r²SCAN run on SnHfO4 in I41md, (110) surface, 7.3 Å film finished: mean NN distance = 1.998 Å, film thickness (nucleus to nucleus) = 6.795 Å, minimum nearest-neighbour distance = 1.960 Å
PBE+D4 run on Al2InAsSb2 in Cm, monoclinic, (010) face, 8.7 Å thick film finished: electron affinity χ = 3.92 eV
PBE run on AuSn, (10-10) film, about 12 Å thick finished: mean density of states in a window of roughly ±0.2 eV centred on E_F = 0.524 states/eV per atom
PBE run on α-cristobalite SiO2 in P43212, tetragonal, Sb_Si, 1 of 8 replaced (remark: doubtful: it includes the strain energy of another functional's geometry) finished: substitution energy E_sub = 6.72 eV
SevenNet-0+D3(BJ) (machine-learned potential) run on ZnSiO3 in Imm2, orthorhombic, neutral V_Zn, 30-atom host supercell, chemical potentials taken from the elemental phases finished: E_form = 5.00 eV
PBEsol run on Zn3Ag5 in Amm2 finished: ΔE_f = -0.05 eV per atom
PBEsol run on Gd2O3 in R-3c, rhombohedral, (0001) face, 7.5 Å thick film finished: surface energy σ = 1.36 J/m²
r²SCAN run on MnRb2S2 in Ibam, orthorhombic, Cu_Mn, 1 of 6 replaced (remark: not the ground state) finished: theoretical widest DOS gap near the Fermi level E_F = 1.854 eV, theoretical energy separation between the highest filled and lowest empty states = 0.104 eV
WC run on zircon-type ZrSiO4, (110) face, 9.4 Å thick film (remark: doubtful: it includes the strain energy of another functional's geometry) finished: surface energy σ = 1.26 J/m²
PBEsol run on Ga3As2Sb in P3m1, trigonal finished: mean atomic volume = 24.6 Å3/atom
rev-vdW-DF2 run on alpha-GeS finished: mean atomic volume = 20.9 Å3/atom [experimental value: volume 20.54 Å³/atom (diffraction)]
HSE06 run on TiSiO4 in Cmmm, orthorhombic, (100) face, 9.4 Å thick film finished: theoretical lowest direct band-gap energy E_dir = 2.094 eV
vdW-DF run on ordered Mn2RuSi0.5Ge0.5 in P-4m2, tetragonal (remark: doubtful: it includes the strain energy of another functional's geometry) finished: enthalpy of mixing ΔH_mix from the F-43m end members Mn2RuSi and Mn2RuGe = 2.500 meV per atom
PBEsol run on half-Heusler SnPtMn finished: mean density of states in a window of roughly ±0.4 eV centred on E_F = 0.569 states/eV per atom, spin polarization P close to the Fermi level = -12.21 %, maximum site-projected spin moment = 3.611 μB [experimental value: ordered moment 3.52 μB (cubic half-Heusler, for Mn, 2 K, powder neutron diffraction)]
PBE run on half-Heusler PtMgSb finished: a-axis length = 6.349 Å, mass density = 8.853 g/cm3, mean NN distance = 2.749 Å, minimum nearest-neighbour distance = 2.749 Å [experimental value: a = 6.263 Å (filled zincblende type)]
LAK run on TiO2 in P6222, hexagonal (remark: doubtful: it includes the strain energy of another functional's geometry) finished: ΔE_f = -3.24 eV per atom [experimental value: TiO2 (rutile, P42/mnm): formation enthalpy -225 kcal/mol (298 K)]
MACE-MPA-0 (machine-learned potential) run on Hf3W3Al2C4 in P3m1, Zr substituting for Hf (site 2 of 3), 1 in 12 finished: substitution energy E_sub = 0.16 eV
LDA run on GeSb2Se4 in R3m, rhombohedral (remark: doubtful: the gap is so narrow that the bands may be inverted) finished: directional harmonic mean hole mass ⟨1/m_h*⟩⁻¹ = 0.167 m_0
PBEsol run on Cu2NiCo2 in Immm, orthorhombic, (001) face, 12.4 Å thick film finished: mean NN distance = 2.415 Å, film thickness (nucleus to nucleus) = 10.98 Å, minimum nearest-neighbour distance = 2.389 Å
LDA run on MoWTa in Fmm2, orthorhombic, (100) face, 4.7 Å thick film finished: mean density of states in a window of roughly ±0.2 eV centred on E_F = 1.397 states/eV per atom
PBE run on Pt2Si3 in P63/mmc, neutral Si vacancy (4-fold site), 30-atom cell finished: mean density of states in a window of roughly ±0.4 eV centred on E_F = 0.310 states/eV per atom
PBE run on ordered Hf0.5Zr0.5C in P4/mmm, tetragonal, (110) face, 7.0 Å thick film (remark: doubtful: it includes the strain energy of another functional's geometry) finished: surface energy σ = 1.70 J/m²
PBEsol+D3 run on 2H-SiC in P63mc, hexagonal finished: theoretical widest DOS gap near the Fermi level E_F = 2.143 eV, theoretical energy separation between the highest filled and lowest empty states = 2.143 eV [experimental value: band gap 3.3 eV (2H, 298 K, indirect, approximate)]
RPBE run on Bi2Au, (111)-cut slab, approximately 8 Å thick, with Sn on the outermost Bi sites (remark: doubtful) finished: WF = 3.71 eV
PBEsol run on Cd2AsBr in P3m1 finished: lowest optical phonon frequency at Γ (imaginary shown as negative) = 46.36 cm^-1
PBE run on ordered Ga0.5Al0.5Sb in Cm, monoclinic, neutral Al_Ga, -1.5% biaxial strain in the (11-20) plane, 32-atom supercell finished: mean radial displacement of the defect's first coordination shell (positive outward) = 0.005 Å, greatest distance moved by any host atom = 0.011 Å
PBE+D3(BJ) run on ordered Ga0.5Al0.5N in P3m1, trigonal, (11-20) face, 6.3 Å thick film finished: valence band maximum below the vacuum level = 5.89 eV
r²SCAN run on ordered Sn0.5Ge0.5 in R-3m, rhombohedral, (0001) face, H-passivated thin film, t = 21.2 Å finished: valence band maximum below the vacuum level = 4.55 eV
HSE06@PBE run on ordered In0.25Ga0.75Te0.5Se0.5 in P3m1, trigonal finished: theoretical widest DOS gap near the Fermi level E_F = 0.401 eV, theoretical energy separation between the highest filled and lowest empty states = 0.401 eV
optB88-vdW run on ordered Cd0.5Hg0.5Te in P3m1, trigonal, (11-20) face, 9.1 Å thick film finished: valence band maximum below the vacuum level = 5.26 eV
GFN1-xTB (tight binding) run on ordered Al0.25In0.5Ga0.25N in Pm, monoclinic finished: Voigt–Reuss–Hill shear modulus = 35.51 GPa, VRH Young's modulus = 93.46 GPa, ν_H = 0.316, Vickers hardness (empirical model) = 5.362 GPa, polycrystalline longitudinal elastic wave velocity v_l = 4.980 km/s, speed of sound (shear waves, polycrystal) = 2.583 km/s
PBE run on GeSi2N4 in P21/m, (010) surface, 7.5 Å film finished: valence band maximum below the vacuum level = 5.84 eV